Calculated properties

formula  symmetry  theory  volume [Å³/atom]  measured
RbAu  Pm-3m, No. 221  PBE  36.9  volume = 34.41 Å³/atom (293 K, diffraction)